Calculated properties

formula & symmetry & system & theory & volume [Å3/atom] & expt. \\
\hline
monoclinic TiRb$_{2}$Cl$_{2}$I$_{4}$ & C2/m & - & PBEsol & 35 & - \\
VPt & P4/mmm & -1% biaxial strain in the (001) plane & r²SCAN & 14 & unstrained VPt (P4/mmm): volume 14.08 Å³/atom (diffraction) \\
tetragonal Ru$_{2}$LaGeP & I4mm & +1% biaxial strain in the (001) plane & SevenNet-0 (machine-learned potential) & 19 & - \\
orthorhombic Al$_{4}$P$_{2}$AsSb & Pmm2 & at 0.5 GPa & GFN1-xTB (tight binding) & 22 & - \\
cubic Ni$_{5}$Sc & F-43m & - & PET-OMat-S (machine-learned potential) & 12 & Ni5Sc (P6/mmm): volume 12.34 Å³/atom (diffraction) \\
monoclinic MoSTe & Cm & -1.5% uniaxial strain along [010] & PET-OMat-S+D3(BJ) (machine-learned potential) & 21 & - \\
SiS2 & P3221 & - & LDA & 20 & SiS2 (I-42d): volume 21.34 Å³/atom (diffraction) \\
rhombohedral CdMgO$_{2}$ & R-3m & +0.8% biaxial strain in the (0001) plane & PET-OMAD-S (machine-learned potential) & 11 & - \\
rhombohedral Ge$_{3}$S$_{2}$SeTe$_{3}$ & R3 & - & rVV10 & 27 & - \\
tetragonal Hf$_{2}$C & P4$_{2}$/mnm & - & PET-OMat-S (machine-learned potential) & 16 & - \\
TiNbRu3Al & Amm2 & - & HSE12s & 14 & - \\
Gd2BiO2 & I4/mmm & +1% uniaxial strain along [001] & HSE06 & 21 & - \\
monoclinic Sn$_{2}$Si$_{3}$Ge$_{3}$ & Pm & +2% uniaxial strain along [001] & BEEF-vdW & 26 & - \\
hexagonal AgCaP & P6$_{3}$/mmc & - & MACE-MPA-0 (machine-learned potential) & 21 & AgCaP (P-62m): volume 19.93 Å³/atom (diffraction) \\
Rb2ThPbS4 & P2/m & - & r²SCAN+SOC & 30 & - \\
monoclinic BiInS$_{4}$ & P2/c & - & PBEsol & 24 & - \\